Computed values

We ran hybrid DFT (HSE06) on an O vacancy with 2 La in place of 2 Hf beside it near the interface of monoclinic HfO2(001) on amorphous SiO2 (within monoclinic HfO2, 0.7 Å away from interface no. 1) (remark: one site in one model) and found that its spin-only total magnetic moment of the supercell, charge state -1 is 1 μ_B and its largest local magnetic moment by Hirshfeld analysis, on La, charge state -1 is 0.39 μ_B.

When an O atom (bonded to 2 Si at 1.64 Å with an angle of 130°; 3.6 Å from the defect's centre; 1.2 Å into the amorphous SiO2 from the interface) at a Si dangling bond (backed by three Si, a model of the Pb1 centre) (charge 0; spin moment 1 μB; 0.8 Å into the Si from the interface) in a stack of model 4 of the SiO2/Si(001) interface is calculated with PBEsol ΔSCF on HSE06 geometries (remark: atoms' shifts narrowly missed their lab check; one small model of the interface), the initial-state O 1s binding energy shift relative to the same atom in the defect-free structure is -0.01 eV and the final-state relaxation contribution to the O 1s BE shift vs. the same atom with no defect is -0.02 eV.

When the reaction Si-O + HF → Si-F + H-O of one molecule with one Si-O bond in densified a-SiO2 (attack on Si bonded to 4 O, cleaving one typical 1.63 Å bond to O that bridges 2 Si at 148°) is calculated with r2SCAN on r2SCAN+rVV10 geometries (remark: barely checked against measurements; the glass is a bond-switching model; probably about 0.2 eV too low, to judge by coupled cluster on molecules), the saddle-point energy (isolated molecule + pristine glass taken as zero) is 1.21 eV and the E_act with respect to the molecule's most favorable state next to the bond is 0.39 eV.

We ran hybrid DFT (HSE06) on a Ti substitutional on Zr in m-ZrO2 (charge +2, spin 1, about C1 symmetry, nucleus: Ti with 7 O at 1.89 to 2.17 Å, part of the defect, 2.11 Å from the atom with the most spin) (remark: not checked against measurements; a lower, rearranged state exists) and found that its C_Q(⁴⁷Ti) is -22.0 MHz and its asymmetry of the EFG tensor is 0.73.

We ran HSE06 ΔSCF on r2SCAN geometries on a Ga atom (neighbours O at 1.73, 1.79 and 1.81 Å; nearest metal Ga at 2.96 Å; 2.45 Å from the defect) at an O vacancy (charge +2; the missing O was bonded to 1 In and 1 Ga; nearest metals In at 2.4 Å, Ga at 2.5 Å, In at 3.0 Å, Ga at 3.3 Å and Zn at 3.3 Å) in a-InGaZnO4 at a low density of 4.75 g/cm³ (remark: not checked against measurements; a learned potential made the glass; includes a lasting rearrangement of the glass; without the cell's charged background, about 0.2 eV higher per unit of positive charge) and found that its Ga 2p core-level binding energy shift relative to the Ga average in the defect-free film is 1.19 eV.

We ran r2SCAN on r2SCAN+rVV10 geometries on a surface Mo atom (bonded to 2 O and 10 Mo, and to C of the adsorbate; 1.0 Å below the adsorbate-free surface's top heavy atom) beside reacted HfCp2Me2 (split into C11H13Hf (on O) and CH3 (on Mo)) on Mo(110) slab with a p(2×1) array of O adatoms in threefold-coordinated hollows (½ monolayer) (adsorbate coverage of 0.89 per nm²) (remark: other products may be lower) and found that its ground-state Bader charge of Mo is 0.68 e and its Q_Bader of Mo (final state, incl. core-hole charge) is 0.23 e.

We ran hybrid DFT (HSE06) on Pb-doped tetragonal (P42/nmc) Hf0.5Zr0.5O2 with Pb on 9.38% of cation sites and compensating vacancies on 4.69% of O sites (cell and ions relaxed to zero stress, single Zr15Hf14Pb3O61 SQS cell) (remark: not checked against measurements; the tetragonal cell is distorted, and is tetragonal only on average) and found that its average high-frequency dielectric constant ε_∞ is 4.66.

When the elementary step SiCl2F* → SiCl2* + F* over the silicon-terminated (021) facet of C49-phase TiSi2 (axis convention a < c < b) is calculated with harmonic transition-state theory on RPBE//rev-vdW-DF2, the log10 of the rate constant of the forward reaction in s⁻¹ at 200 °C is 4.0, the log10 of the rate constant of the forward reaction in s⁻¹ at 300 °C is 5.6, the log10 of the rate constant of the forward reaction in s⁻¹ at 400 °C is 6.7 and the log10 k_b (s⁻¹ per site, unit coverages) at 300 °C is 6.1.

We ran PBEsol ΔSCF on HSE06+D3(BJ) geometries on an O atom (bonded to 3 Hf at 2.00 to 2.30 Å; 3.5 Å from the defect's centre; 6.7 Å into the amorphous HfO2 from the interface) at an O vacancy (charge +2; 6.1 Å into the amorphous HfO2 from the interface) in a stack of 1L MoS2 covered by amorphous HfO2 (remark: atoms' shifts narrowly missed their lab check; one small model of the interface; includes a wider rearrangement of the stack) and found that its O 1s CLS vs. mean BE inside defect-free a-HfO2 is 0.33 eV, its O 1s ΔBE (initial-state part, ref. mean BE inside a-HfO2 without the defect) is 0.36 eV and its final-state contribution to the O 1s core-level shift relative to the mean line inside defect-free amorphous HfO2 is -0.03 eV.

When an O atom (bonded to Mo, and to Hf of the surface) of intact adsorbed MoO2Cl2 on fluorinated (001)-oriented m-HfO2 slab with 7.6 bridge-bonded F atoms per nm² (adsorbate coverage of 0.95 per nm²) is calculated with PBEsol ΔSCF on r2SCAN+rVV10 geometries (remark: not checked against measurements; one of several forms of this termination; the surface is metastable, as it has a lower form; partly dissociated, with a bond stretched by over 18%), the O 1s core-electron binding energy shift (ΔCEBE) relative to O bound to Mo in an isolated MoO2Cl2 molecule is -1.52 eV.

We ran DFT (r2SCAN) on Cl substituting for Ir at the Σ3 (112)[1-10] symmetric tilt grain boundary in IrAl with the CsCl structure (one solute per 0.88 nm² of boundary area) (remark: not checked against measurements) and found that its lowest segregation energy, referenced to a substitutional site in bulk IrAl (negative values favour segregation) is -1.52 eV.

We ran B3LYP-D4/C-PCM on the first transition state in the aqueous cleavage of the Si-O bond of Si(OH)3-OH by HF (1 further explicit water, etchant at 1 mol/L, associative path; at this point: Si-F forms and 2 H transfers) and found that its interatomic distance r(Si-O) for the bond to the departing group is 1.684 Å, its abs(ν_imag) is 192 cm⁻¹, its forming Si–F bond distance is 2.022 Å and its forming bond–leaving group bond angle is 83 °.

We ran ωB97M-V//r2SCAN+rVV10 on Br adatom on H-terminated Si(100)-(2×1) (one H per dimer atom) (0.85 adsorbates per nm²) (remark: not checked against measurements; a bond of the surface opens) and found that its adsorption energy (negative if bound) is -1.24 eV and its E_ads (vs. ½ Br2) is -0.23 eV.

In the lab, Cu2TiAl (Fm-3m) shows a = 6.024 Å (diffraction). We ran DFT (r2SCAN) on L21 Cu2TiAl and found that its lattice parameter along the a axis is 5.9806 Å.

We ran r2SCAN-D4//ωB97X-D3(BJ) on the gas-phase dissociative ionization e⁻ + MoMeF → MoMe + F⁺ + 2 e⁻ (remark: not checked against measurements) and found that its thermochemical reaction threshold ΔE(0 K) is 22.71 eV.

We ran RPBE on Ti [P63/mmc] (in tension along [2-1-10], other stresses relaxed) (remark: not checked against measurements; in r2SCAN the structure is unstable, or nearly so, even before it's strained; sensitive to the electronic smearing; earlier instabilities weren't tested) and found that its critical engineering strain ε_c at peak tensile stress is 6.2 %.